Simulation summary

TiSn2Pb3O9 (Pm), ε_biax = -0.8% in the (001) plane
functional: DFT (PBEsol)
lattice constant a: 4.085 Å
lattice constant b: 3.997 Å
lattice constant c: 12.19 Å
density: 8.772 g/cm³
mean distance to the nearest neighbour: 2.058 Å
shortest distance from Pb to its first shell of neighbours: 2.364 Å

LiNbO3-type TiMgO3
functional: DFT (PBE)
bulk modulus: 156 GPa
measured: TiMgO3 (R-3): bulk modulus 161 GPa (single crystal, high-pressure single-crystal X-ray diffraction)

CuAu-I ordered In0.5Ga0.5As (P-4m2), ε_biax = -0.75% in the (001) plane
functional: PET-MAD-S 1.6 (machine-learned potential)
energy relative to the unstrained cell: 0.761 meV/atom
mean in-plane stress, positive in tension: -0.642 GPa

ordered Sn0.5Ge0.5O (P4/nmm), ε_biax = +0.75% in the (001) plane
functional: rVV10
strain normal to the (001) plane: -0.544 %

Al2InSb3 (P3m1)
functional: PBEsol+D3
mean electron mass: 0.06 electron masses

Sn2BiKO6 (Pmm2)
functional: DFT (PBE)
energy of formation: -1.50 eV per atom

NiAs-type SnPt
functional: r2SCAN meta-GGA
density of states within about 0.2 eV of the Fermi level: 0.349 states/eV per atom
mean Fermi velocity: 10.43 10⁵ m/s

PbGe2SiO8 (P2)
functional: HSE06@PBE
calculated smallest direct gap: 2.446 eV

W3Fe5 (Im-3m)
functional: DFT (PBE)
density of states within about 0.2 eV of the Fermi level: 1.007 states/eV per atom
spin polarisation near the Fermi level: 41.46 %
largest spin moment on one atom: 2.532 μB

ordered Ga0.5Al0.5Ru (Fm-3m)
functional: DFT (PBEsol)
elastic constant C44: 134.9 GPa
Poisson's ratio (Hill average): 0.288
longitudinal speed of sound in a polycrystal: 6.314 km/s
transverse speed of sound in a polycrystal: 3.444 km/s
elastic Debye temperature: 483.1 K

AlScY2O6 (P4/mmm)
functional: MACE-MPA-0 (machine-learned potential)
energy of formation: -3.26 eV per atom

B2 IrLu
functional: DFT-LDA
remark: without LO-TO splitting
top optical phonon: 134 cm⁻¹

TaNi3Cu3Ga (Pmmm)
functional: r2SCAN meta-GGA
density of states within about 0.2 eV of the Fermi level: 0.856 states/eV per atom

Zn3SiTe (Pmmm)
functional: DFT-LDA
lowest optical phonon at the zone centre (negative if imaginary): -97.93 cm⁻¹

sodalite-type Al6Cd4O12S
functional: r2SCAN meta-GGA
remark: doubtful
hole mass (harmonic mean over directions): 5.774 m_e

Ru2ZrBa3O9 (P-3m1)
functional: r2SCAN meta-GGA
density of states within about 0.4 eV of the Fermi level: 0.164 states/eV per atom
spin polarisation near the Fermi level: -90.19 %
largest spin moment on one atom: 1.113 μB